Q: What does r²SCAN give for orthorhombic ZnMgF4 [Cmmm] (temperature: 300)?
A: The κ_L,c(300 K) from DFT (r2SCAN) + phonon BTE is 14.37 W m-1 K-1.

Q: What does r²SCAN give for orthorhombic LiK2AsO4 [P212121] (temperature: 300)?
A: The κ_L,c(300 K) from DFT (r2SCAN) + phonon BTE is 0.65 W m-1 K-1.

Task: estimate the r²SCAN result for trigonal GaGeP [P3m1] (temperature: 300).
Answer: κ_L,c(300 K) from DFT (r2SCAN) + phonon BTE 28.66 W m-1 K-1 and relative increase in r²SCAN κ_lat at room temperature on removing phonon-isotope scattering 9.5 %

Task: estimate the r2SCAN+rVV10 result for chalcopyrite ZnGeAs2 (temperature: 300).
Answer: κ_L,c(300 K) from DFT (r2SCAN) + phonon BTE 21.21 W m-1 K-1
Experimentally, it has a thermal conductivity of 11 W/(m K) (300 K).

Task: estimate the r2SCAN+rVV10 result for hexagonal BiKCs2 [P63/mmc] (temperature: 300).
Answer: κ_L,c(300 K) from DFT (r2SCAN) + phonon BTE 0.51 W m-1 K-1

Q: What does r2SCAN+rVV10 give for tetragonal TaCu2AgTe4 [P-42m] (temperature: 300)?
A: The κ_L,c(300 K) from DFT (r2SCAN) + phonon BTE is 2.71 W m-1 K-1.

Q: What does r²SCAN give for CsRbHfMoN4 [P213] (temperature: 300)?
A: The κ_L,c(300 K) from DFT (r2SCAN) + phonon BTE is 0.83 W m-1 K-1.

Task: estimate the r2SCAN+rVV10 result for Be9Si3N10 [Pm] (temperature: 300).
Answer: κ_L,c(300 K) from DFT (r2SCAN) + phonon BTE 15.30 W m-1 K-1

Task: estimate the r²SCAN result for ilmenite-type MgGeO3 [R-3] (temperature: 300).
Answer: κ_L,c(300 K) from DFT (r2SCAN) + phonon BTE 14.70 W m-1 K-1 and relative increase in r²SCAN κ_lat at room temperature on removing phonon-isotope scattering 2.8 %

Task: estimate the r²SCAN result for monoclinic TaPbO3F [P21/c] (temperature: 300).
Answer: κ_L,c(300 K) from DFT (r2SCAN) + phonon BTE 0.92 W m-1 K-1

Task: estimate the r²SCAN result for tetragonal BeGeN2 [P-4m2] (temperature: 300).
Answer: κ_L,c(300 K) from DFT (r2SCAN) + phonon BTE 67.27 W m-1 K-1

Q: What does r²SCAN give for ScWO4 [C2/m] (temperature: 300)?
A: The κ_L,c(300 K) from DFT (r2SCAN) + phonon BTE is 9.99 W m-1 K-1.

Task: estimate the r2SCAN+rVV10 result for Be4TeSe3 [P-43m] (temperature: 300, grain: 20).
Answer: κ_L,c(300 K) from DFT (r2SCAN) + phonon BTE 49.63 W m-1 K-1

Q: What does r2SCAN+rVV10 give for Cs4TlInSb4 [Pnma] (temperature: 300)?
A: The κ_L,c(300 K) from DFT (r2SCAN) + phonon BTE is 0.23 W m-1 K-1.

Q: What does r²SCAN give for cubic TmHO [F-43m] (temperature: 300)?
A: The κ_L,c(300 K) from DFT (r2SCAN) + phonon BTE is 37.02 W m-1 K-1.

Q: What does r²SCAN give for tetragonal TaBO4 [I41/amd] (temperature: 300)?
A: The κ_L,c(300 K) from DFT (r2SCAN) + phonon BTE is 52.07 W m-1 K-1 and the r2SCAN lattice thermal conductivity to linear CTE ratio κ_L/α at room temperature is 15.06 MW/m.

Q: What does r²SCAN give for schiavinatoite (NbBO4) (temperature: 300)?
A: The κ_L,c(300 K) from DFT (r2SCAN) + phonon BTE is 46.19 W m-1 K-1 and the r2SCAN lattice thermal conductivity to linear CTE ratio κ_L/α at room temperature is 11.58 MW/m.

Task: estimate the r²SCAN result for rhombohedral ScAuO2 [R-3m] (temperature: 300).
Answer: κ_L,c(300 K) from DFT (r2SCAN) + phonon BTE 22.42 W m-1 K-1

Q: What does r2SCAN+rVV10 give for trigonal Mg6Se7 [P-3m1] (temperature: 300)?
A: The κ_L,c(300 K) from DFT (r2SCAN) + phonon BTE is 1.68 W m-1 K-1.

Q: What does r2SCAN+rVV10 give for Si2TeS [Cc] (temperature: 300)?
A: The κ_L,c(300 K) from DFT (r2SCAN) + phonon BTE is 0.71 W m-1 K-1.

Q: What does r2SCAN+D4 give for 3R-MoS2 [R3m] (temperature: 300)?
A: The κ_L,c(300 K) from DFT (r2SCAN) + phonon BTE is 2.65 W m-1 K-1.
As measured, MoS2 (phase not stated) has a thermal conductivity of 4.75 W/(m K) (along c, 298 K, bulk, approximate value).

Task: estimate the r²SCAN result for monoclinic Al2GeO5 [C2/c] (temperature: 300).
Answer: κ_L,c(300 K) from DFT (r2SCAN) + phonon BTE 15.87 W m-1 K-1

Task: estimate the r²SCAN result for orthorhombic GaGe8As [Imm2] (temperature: 300).
Answer: κ_L,c(300 K) from DFT (r2SCAN) + phonon BTE 40.45 W m-1 K-1 and relative increase in r²SCAN κ_lat at room temperature on removing phonon-isotope scattering 8.5 %

Q: What does r2SCAN+rVV10 give for tetragonal SnZnK2Te4 [I-42m] (temperature: 300)?
A: The κ_L,c(300 K) from DFT (r2SCAN) + phonon BTE is 2.57 W m-1 K-1.